Simulation summary

formula  space group  system  method  remark  result  experiment
Zn3Se2Te(10-10) surface  #186  10.6 Å thick layer  HSE  -  theoretical band gap 2.2 eV  -
HfZr2Se3Te3  #8  2D form, 2 layers thick  r2SCAN+D3(BJ)  -  work function 5.0 eV  -
CoNi3Al3  #44  -  MACE-MPA-0 (machine-learned potential)  -  lowest optical phonon at the zone centre (negative if imaginary) 87.94 cm⁻¹  -
MnSnSb2O8  Cmmm  neutral Mn-on-Sb antisite, 24-atom cell, from the pure elements  r2SCAN+rVV10  not the ground state  formation energy -1.4 eV  -
BaSr2Fe2PbO9  #164  -  GGA-PBEsol  -  theoretical band gap 0.0 eV  -
Co2PdPtNi5  #8  -  GGA-PBEsol  -  net magnetic moment 0.8 μB/atom  -
ilmenite-type ZnGeO3  #148  Nb-on-Ge substitution (NbGe), doped with 25% niobium  r²SCAN  doubtful  theoretical widest gap near the Fermi level 2.953 eV  -
Mg2CdHgTe4  #82  P-on-Te substitution (PTe), sublattice concentration 1/16  HSE  doubtful: it includes the strain energy of another functional's geometry  substitution energy 2.2 eV  -
Cs2VF6  #225  Fe-on-vanadium substitution (Fe_V), sublattice concentration 1/4  GGA-PBEsol  -  net spin moment of the cell 7 μB; largest spin moment on one atom 4.016 μB  -
Hf2TiS4Se2  #12  -  LDA  doubtful: it includes the strain energy of another functional's geometry  formation energy -1.6 eV/atom  -
1T-VS2  -  -  LDA  -  density of states within about 0.4 eV of the Fermi level 0.699 states/eV per atom; largest spin moment on one atom 0.000 μB  -
Sn3O4  #14  -  r2SCAN+rVV10  -  lattice constant a 8.142 Å; lattice constant b 4.843 Å; lattice constant c 5.751 Å  -
CsCl2(100) surface  #139  9.4 Å thick layer  HSE12s  -  theoretical smallest direct gap 3.640 eV  -
SnZnSSe  R3m  sheet, 2 layers  rSCAN  -  theoretical smallest direct gap 1.822 eV  -
MgAu2Ga  #194  -  PET-OMat-S (machine-learned potential)  -  volume 19 Å³/atom  volume = 17.91 Å³/atom (297 K, diffraction)
AgInSn3  C2/m  (001) surface, 17.4 Å film  HSE  doubtful: it includes the strain energy of another functional's geometry  surface energy 0.5 J/m2  -